According to r²SCAN+D3(BJ)-ATM, a (100) slab of lithium magnesium zirconium oxide (Li2MgZrO4) (#119) (thickness t = 8.4 Å) has an electron affinity χ of 1.2 eV. At the DFT-PBEsol level, a (010) slab of ordered PbS0.2Se0.8 (#71) (thickness t = 12.4 Å) shows an electron affinity χ of 3.6 eV. At the DFT-PBE level, the (10-10) surface of CaAgP (P-62m) (12.2 Å film) shows an electron affinity χ of 2.6 eV. According to PBE+D3(BJ), a (100) slab of ordered Ga0.8Al0.2P0.8As0.2 (#44) (thickness t = 7.8 Å) has an electron affinity χ of 4.2 eV. At the hybrid DFT (HSE06) level, the (010) surface of Sb2STe2 (C2/m) (8.3 Å film) (remark: doubtful: the cells may differ in a second way, such as a distortion that only some of them made, so their differences needn't come from the stated change) shows an electron affinity χ of 3.8 eV. According to PBE+D3(BJ), a (11-20) slab of MgSiN2 (#160) (thickness t = 9.3 Å) has an electron affinity χ of 3.2 eV. At the MS2 level, a two-dimensional structure of AsSbBrCl2I3 (remark: doubtful) shows an electron affinity χ of 3.8 eV. At the DFT (r2SCAN) level, the (010) surface of AlTaO4 (Pbcn) (16.9 Å film) shows an electron affinity χ of 3.6 eV. According to HSE06@PBE, a two-dimensional structure of BiSbTe3 (#160) (1L) (remark: doubtful) has an electron affinity χ of 4.0 eV. As measured, InSb (phase not stated) has an electron affinity of 4.59 eV (77 K). According to WC, the (10-10) surface of wurtzite InSb (P63mc) (12.1 Å film) has an electron affinity χ of 4.0 eV. In experiments on the (100) surface of Ga2O3 (C2/m), the electron affinity is 4 eV (single crystal, (100) face, photoemission spectroscopy). According to HSE06@PBE, a (100) slab of β-Ga2O3 (#12) (thickness t = 17.7 Å) has an electron affinity χ of 4.1 eV. According to HSE03, a two-dimensional structure of platinum sulfide (PtS2) has an electron affinity χ of 4.4 eV. According to PBE0@PBE, a (010) slab of tantalum niobium oxide (TaNbO5) (#8) (thickness t = 7.7 Å) has an electron affinity χ of 3.0 eV. According to SCAN, the (0001) surface of beta-Sn3N4 (P63/m) (8.7 Å film) has an electron affinity χ of 5.8 eV. According to hybrid DFT (HSE06), a two-dimensional structure of CrSBr (#59) (number of layers: 2) has an electron affinity χ of 5.2 eV. At the DFT-PBEsol level, the (001) surface of Sc2InN3 (Immm) (9.6 Å film) shows an electron affinity χ of 3.1 eV.